{"compound": "Pd4ZnAl3", "space_group": "I4/mmm", "system": "pH: 7", "method": "a Pourbaix diagram (r²SCAN, with tabulated energies of ions and oxides)", "driving force to decompose in water at pH 7 and 0.6 V [eV per atom]": 1.87, "share of its atoms other than O and H that dissolve or leave as gas at pH 7 and 0.6 V [%]": 0.00, "volume of the solids with oxygen that it turns into at pH 7 and 0.6 V, over its own": 1.0}